We ran optB88-vdW on trigonal NbWSe2Te2 [P3m1, no. 156] and found that its enthalpy of formation is -0.41 eV/atom.
When Ta2VMn [P2/m] (+2% biaxial strain in the (001) plane, other dimensions held) is calculated with DFT (LDA), the computed energy band gap is 0.00 eV.
We ran HSE06@PBE on trigonal Tl2BiAsSnS6 [P3, no. 143] and found that its computed energy band gap is 1.55 eV.
We ran DFT (r2SCAN) on laffittite (AgHgAsS3) ((001) plane strained biaxially by -1.5%) and found that its lattice parameter a is 6.597 Å, its length of lattice vector b is 11.17 Å, its unit-cell parameter c is 7.923 Å, its ρ_calc is 5.923 g/cc, its average distance from each atom to its closest neighbor is 2.334 Å and its d_min(S–first shell) is 2.255 Å. In experiments on AgHgAsS3 (Cc), a = 6.643, c = 7.732 Å (X-ray diffraction, on the paper's own axes). In experiments on unstrained AgHgAsS3 (laffittite, Cc), the density is 6.11 g/cm³.
When tetragonal Cs2SbCl6 [I41/amd, no. 141] is calculated with DFT-PBEsol, the volume is 30.6 Å³ per atom.
When AlF3 [Pm-3m] is calculated with DFT-PBE (remark: without LO-TO splitting), the maximum zone-center phonon frequency (no LO-TO splitting) is 629 cm⁻¹.
We ran DFT-PBE on trigonal Cu2InGaO4 [P-3m1, no. 164] ((0001) plane strained biaxially by +2.4%) (remark: without LO-TO splitting) and found that its maximum zone-center phonon frequency (no LO-TO splitting) is 683 cm⁻¹.
We ran DFT-PBEsol on tetragonal Hf3Si5C8 [P-4, no. 81] and found that its computed energy band gap is 0.41 eV.
We ran DFT-PBEsol on monoclinic ordered Ge0.875Si0.125 [Cm, no. 8] (remark: doubtful) and found that its average DOS within approximately ±0.2 eV of the Fermi level is 0.029 states/eV per atom.
We ran SevenNet-0+D3(BJ) (machine-learned potential) on orthorhombic BaBr2 [Pnma, no. 62] and found that its volume is 34.1 Å³ per atom. In the lab, it shows a volume of 33.90 Å³/atom (diffraction).
When AlGa3O6 [R3] (-1.6% biaxial strain in the (10-10) plane) is calculated with GFN1-xTB (tight binding), the volume is 10.2 Å³ per atom.
We ran DFT-PBEsol on monoclinic SbAlP2 [Cm, no. 8] and found that its enthalpy of formation is -0.10 eV/atom.
When alpha-Bi2SeO5 [Aem2] is calculated with optB88-vdW, the directionally averaged hole effective mass (harmonic mean) is 1.617 m_e.
We ran r2SCAN+rVV10 on Ba2ZrTiO6 [P4/mmm] (+3% uniaxial strain along [001], other dimensions held) and found that its strain energy is 11.47 meV per atom and its axial stress under uniaxial loading (tensile positive) is 8.471 GPa.
We ran DFT (LDA) on Ta3AlC2 MAX phase (uniaxial strain ε = +3% along [0001]) and found that its mean lateral strain ε_lat is -0.642 %.
When orthorhombic Ni2CuSn [Ama2, no. 40] ((001) plane strained biaxially by +1%) is calculated with DFT-PBEsol, the volume is 13.0 Å³ per atom. As measured, unstrained Ni2CuSn (Fm-3m) has a volume of 13.05 Å³/atom (diffraction).
When CaF2-type CoSi2 is calculated with DFT-PBE, the volume is 12.8 Å³ per atom. When it is measured, the volume is 12.87 Å³/atom (diffraction).
When L12 Pt3Fe [Pm-3m, no. 221] is calculated with DFT (r2SCAN) (remark: not the ground state), the net spin moment is 1.20 μ_B/atom. As measured, Pt3Fe (disordered, Fm-3m) has a saturation moment per atom of 1 μB (disordered by plastic deformation, 24.9 at.% Fe).
We ran PET-OMat-S (machine-learned potential) on trigonal ordered HfGe0.5Sn0.5 [P3m1, no. 156] and found that its volume is 25.4 Å³ per atom.
We ran DFT-PBE on monoclinic ordered Hf0.75Zr0.25N [C2/m, no. 12] ((010) plane strained biaxially by -3%) and found that its longest N–X distance (X = first-shell neighbor) is 2.300 Å and its out-of-plane strain ε_⊥ for the (010) orientation is 2.364 %.
We ran DFT-PBE on orthorhombic GeSiCSn [Pmm2, no. 25] and found that its lattice parameter a is 3.177 Å, its length of lattice vector b is 4.029 Å, its unit-cell parameter c is 5.858 Å, its ρ_calc is 5.126 g/cc and its average distance from each atom to its closest neighbor is 2.126 Å.
We ran DFT (r2SCAN) on orthorhombic MgCdZn2O4 [Pmm2, no. 25] ((100) plane strained biaxially by -3%) and found that its average electron effective mass is 0.22 m_e.
When a nanosheet of MoW3S2Se6 (biaxially strained in plane by +1%) is calculated with DFT-PBE, the average electron effective mass is 0.40 m_e.
When tetragonal AlCu [P4/mmm, no. 123] ((001) plane strained biaxially by +0.75%) is calculated with MACE-MPA-0 (machine-learned potential), the lowest optical-branch frequency at the BZ center (negative for an imaginary mode) is 193.7 cm⁻¹.